La5Ge3 (space group P63/mcm)
functional: MS2
volume: 30 Å³/atom

wurtzite cadmium(II) selenide (space group P63mc)
functional: SCAN
volume: 29 Å³/atom
experimental value: volume 28.05 Å³/atom (diffraction)

monoclinic KLuW2O8 (potassium lutetium double tungstate) (space group C2/c)
functional: rev-vdW-DF2
volume: 13 Å³/atom
experimental value: volume 12.78 Å³/atom (293 K, diffraction)

ottemannite ditin trisulfide (space group Pnma)
functional: DFT (r2SCAN)
volume: 25 Å³/atom
experimental value: volume 23.28 Å³/atom (diffraction)

n = 2 Ruddlesden–Popper Sr3Ti2O7
functional: r2SCAN+rVV10
volume: 13 Å³/atom
experimental value: volume 12.92 Å³/atom (diffraction)

pyrochlore silver metaantimonate
functional: B3LYP
volume: 14 Å³/atom
experimental value: volume 13.44 Å³/atom (298 K, diffraction)

monoclinic MnPS3 (manganese thiophosphate) (space group C2/m)
functional: revPBE+D3
remark: D3 may have made this false
volume: 19 Å³/atom

L12 FePd3
functional: optB88-vdW
volume: 15 Å³/atom

rhombohedral NaBO2 (sodium metaborate) (space group R-3c)
functional: MACE-MPA-0 (a learned potential that was trained on PBE), at its own relaxed structure and not DFT's
volume: 12 Å³/atom
experimental value: volume 11.08 Å³/atom (diffraction)

jalpaite (Ag3CuS2)
functional: vdW-DF3-opt2
volume: 18 Å³/atom
experimental value: volume 18.41 Å³/atom (diffraction)

orthorhombic KFeO2 (potassium monoferrite) (space group Pbca)
functional: r2SCAN+rVV10
volume: 15 Å³/atom
experimental value: volume 15.55 Å³/atom (diffraction)

monoclinic ZrSe3 (zirconium triselenide) (space group P21/m)
functional: optB88-vdW
volume: 24 Å³/atom
experimental value: volume 23.89 Å³/atom (diffraction)

CaC2-type barium dioxide
functional: r2SCAN+D4
volume: 16 Å³/atom
experimental value: volume 16.52 Å³/atom (diffraction)

pseudo-hollandite TlCr5Se8
functional: revTPSS
volume: 20 Å³/atom
experimental value: volume 20.76 Å³/atom (diffraction)

jadarite (NaLiHSiB3O8)
functional: DFT (r2SCAN)
volume: 10 Å³/atom
experimental value: volume 9.90 Å³/atom (298 K, diffraction)

rhombohedral LiSn2As2 (space group R-3m)
functional: BEEF-vdW
volume: 25 Å³/atom

tetragonal Tl6SI4 (space group P4/mnc)
functional: vdW-DF3-opt2
volume: 37 Å³/atom
experimental value: volume 36.69 Å³/atom (293 K, diffraction)

cubic Ba (elemental barium) (space group Im-3m)
functional: r2SCANh
volume: 67 Å³/atom
experimental value: volume 62.50 Å³/atom (5 K, diffraction)

rock-salt LaN (space group Fm-3m)
functional: LAK
volume: 19 Å³/atom
experimental value: volume 18.62 Å³/atom (diffraction)

A15 Cr3Ga
functional: optB86b-vdW
volume: 12 Å³/atom
experimental value: volume 12.58 Å³/atom (diffraction)

fluorite-type cobalt disilicide (space group Fm-3m)
functional: DFT (PBE)
volume: 13 Å³/atom
experimental value: volume 12.87 Å³/atom (diffraction)

B1 lead sulphide
functional: optB88-vdW
volume: 27 Å³/atom
experimental value: volume 26.06 Å³/atom (250 K, diffraction)

chalcopyrite copper indium selenide (space group I-42d)
functional: DFT (PBE)
volume: 25 Å³/atom
experimental value: volume 24.29 Å³/atom (diffraction)

bütschliite K2Ca(CO3)2
functional: revPBE+D3
volume: 14 Å³/atom
experimental value: volume 13.80 Å³/atom (diffraction)

monoclinic TiS3 (titanium trisulphide) (space group P21/m)
functional: PBE+D3
volume: 18 Å³/atom
experimental value: volume 18.12 Å³/atom (293 K, diffraction)

LiNbO3-type lithium metatantalate
functional: BEEF-vdW
volume: 11 Å³/atom
experimental value: volume 10.56 Å³/atom (diffraction)

rock-salt MnO (space group Fm-3m)
functional: vdW-DF-cx
volume: 11 Å³/atom
experimental value: volume 10.96 Å³/atom (diffraction)

IrS2 (space group Pnma)
functional: r2SCAN+D3
volume: 17 Å³/atom
experimental value: volume 16.54 Å³/atom (diffraction)

cassiterite (tin(IV) oxide)
functional: hybrid DFT (HSE06)
volume: 12 Å³/atom
experimental value: volume 11.92 Å³/atom (diffraction)

3C-metallic silver
functional: DFT (PBEsol)
volume: 17 Å³/atom
experimental value: volume 17.06 Å³/atom (diffraction)

orthorhombic Fe4O5 (space group Cmcm)
functional: optB86b-vdW
volume: 10 Å³/atom
experimental value: volume 9.94 Å³/atom (diffraction)

C15 NbCo2 (space group Fd-3m)
functional: DFT (r2SCAN)
volume: 13 Å³/atom
experimental value: volume 12.95 Å³/atom (diffraction)